Calculated properties

| Compound | Space group | Method | Result | lab value |
|---|---|---|---|---|
| magnesium chromite | I41/amd | DFT (PBEsol) | formation energy -2.2 eV per atom | MgCr2O4 (Fd-3m): formation enthalpy -1771.1 kJ/mol (298 K) |
| WC-type vanadium(III) nitride | - | GFN1-xTB (tight binding) | mean atomic volume 8 Å^3/atom | VN (Fm-3m): volume 8.77 Å³/atom (diffraction) |